WC gives TaCoSi [F-43m] (keeping the WCoSi lattice) a largest atomic spin magnetic moment of 0.000 μ_B.
PET-MAD-S 1.6 (machine-learned potential) gives InAl₄BN₆ [Cm] an average volume per atom of 10.5 Å³/atom.
HISS predicts that CSe₂ [Cmce] (P = 4 GPa) has a calculated minimum vertical band gap of 2.127 eV.
LAK gives AgCu5 [P-3m1] an average DOS within approximately ±0.2 eV of the Fermi level of 0.278 states/eV per atom.
PET-MAD-S 1.6 (machine-learned potential) predicts that La₆CuPdAl₆Si₄ [P-62m] has a polycrystalline shear modulus in the Voigt-Reuss-Hill approximation of 26.79 GPa, a VRH Young's modulus of 70.84 GPa, an elastic stiffness coefficient c11 of 77.63 GPa, an elastic stiffness coefficient c12 of 54.40 GPa, an elastic stiffness coefficient c13 of 54.48 GPa and an elastic stiffness coefficient c33 of 133.0 GPa.
HSE06 predicts that Sc2SbSe [R-3m] has an average volume per atom of 22.6 Å³/atom.
LDA gives NiCo₆In [P4/mmm] an average DOS within approximately ±0.2 eV of the Fermi level of 1.438 states/eV per atom, a spin polarisation near the Fermi level of -69.94 %, a largest atomic spin magnetic moment of 1.602 μ_B, a magnetocrystalline anisotropy per atom (positive favours an easy axis over an easy plane) of 0.031 meV atom⁻¹, a uniaxial magnetocrystalline anisotropy constant Ku (positive for easy axis) of 0.454 MJ/m³ and an orbital moment m_orb of the most strongly magnetic element of 0.078 μ_B.
PET-MAD-S 1.6 (machine-learned potential) gives SrMg₂Ir₄Si₄ [I-42m] (-2% uniaxial strain parallel to [100]) an average volume per atom of 17.7 Å³/atom.
SCAN predicts that WHfS2Se2 [P3m1] has an average DOS within approximately ±0.2 eV of the Fermi level of 0.265 states/eV per atom.
SevenNet-l3i5 (machine-learned potential) predicts that Zn2AlO4 [I4/mmm] has a heat of formation of -1.47 eV atom⁻¹.
HSEsol predicts that LiN₃ [R-3m] has a calculated VBM–CBM gap of 4.82 eV.
HSE06 gives LaLuAl₂O₆ [P-3m1] an average volume per atom of 12.4 Å³/atom.
PBEsol gives Co2Si [P63/mmc] an average DOS within approximately ±0.2 eV of the Fermi level of 0.893 states/eV per atom.
HSE06 gives CaZnCdSeO₆ [R3] (remark: doubtful: the cells may differ in a second way, such as a distortion that only some of them made, so their differences needn't come from the stated change) an onset of the high-absorption region (α ≥ 10/μm) of 5.044 eV.
r2SCAN gives K₂PdS₂ [Cmc2₁] an electron effective mass m* of 0.80 m_0.
MACE-MPA-0 (machine-learned potential) predicts that MnFePtPd [Imm2] (keeping the MnFePtNi lattice) has a B0 of 268 GPa.
rVV10 predicts that C₁₈H₁₅NO₂ [P2₁] (P = 1.5 GPa) (remark: doubtful) has a harmonic mean of the directional hole effective masses of 4.437 m_0.
LDA gives WTi2S2Te4 [P3m1] (on the lattice of WMo2S2Te4) an average DOS within approximately ±0.2 eV of the Fermi level of 0.778 states/eV per atom.
SevenNet-0+D3(BJ) (machine-learned potential) gives Ba5Bi2OSe [P4/mmm] a polycrystalline shear modulus in the Voigt-Reuss-Hill approximation of 12.86 GPa, a VRH Young's modulus of 33.86 GPa, an elastic stiffness coefficient c11 of 53.82 GPa, an elastic stiffness coefficient c12 of 23.04 GPa, an elastic stiffness coefficient c13 of 18.83 GPa and an elastic stiffness coefficient c33 of 48.63 GPa.
When unstrained Gd2O3 (Ia-3) is measured, the volume is 15.70 Å³/atom (diffraction). PET-OMat-S (machine-learned potential) predicts that hexagonal Gd2O3 [P-3m1] (+1.6% biaxial strain in the (11-20) plane) has an average volume per atom of 14.7 Å³/atom.
HSE06 gives LaOs₂Zn₂C [P4/mmm] an average DOS within approximately ±0.2 eV of the Fermi level of 0.415 states/eV per atom.
Experimentally, unstrained MoO3 (Pnma) has a volume of 12.68 Å³/atom (293 K, diffraction). LDA gives MoO₃ [Cmcm] (-1.6% isotropic strain within the (100) plane) an average volume per atom of 11.5 Å³/atom.
r2SCAN predicts that Mg₃In₂Ge₃ [Immm] has an average DOS within approximately ±0.2 eV of the Fermi level of 0.373 states/eV per atom.
r2SCAN predicts that CoIrSb₂O₈ [P-1] (+1.5% isotropic strain within the (010) plane) has an average volume per atom of 11.4 Å³/atom.
LDA predicts that Na2MnSnTe4 [P-4] has a total magnetic moment per atom of 0.00 μB per atom.
PBEsol gives HfNb3Mo2Ge4 [Amm2] a heat of formation of -0.44 eV atom⁻¹.
HSE12s gives ZnCoS₂ [P-4m2] (keeping the ZnCoSe₂ lattice) a calculated VBM–CBM gap of 3.89 eV.
HSE06+D3(BJ) gives VSnTaS₆ [Cm] a total magnetic moment per atom of 0.22 μB per atom.
EAM (force field) predicts that Co3PtCu4 [P2/m] (+1.6% biaxial strain in the (001) plane) has a strain-induced change in total energy of 2.168 meV atom⁻¹ and an average in-plane stress (σxx + σyy)/2 (tensile > 0) of 1.781 GPa.
r2SCAN gives Fe4Pt4Ni [I4/mmm] (at 8 GPa) an average DOS within approximately ±0.2 eV of the Fermi level of 0.843 states/eV per atom, a spin polarisation near the Fermi level of -63.40 % and a largest atomic spin magnetic moment of 3.072 μ_B.
In the lab, InS (Pnnm) at ambient pressure shows a smallest direct gap of 2.45 eV (single crystal, 290 K, electroreflectance). SCAN predicts that InS [I4/mmm] (P = 1.5 GPa) has a calculated minimum vertical band gap of 1.512 eV.
r2SCAN predicts that ZnSnS₂ [Pmmm] has a D_calc of 5.069 g/cm3, an average nearest-neighbor distance of 2.616 Å, a lattice parameter a of 3.735 Å, a cell parameter along the b axis of 5.612 Å, a unit-cell parameter c of 11.64 Å and a ⟨d⟩ from the Zn site to its 6 NNs of 2.628 Å.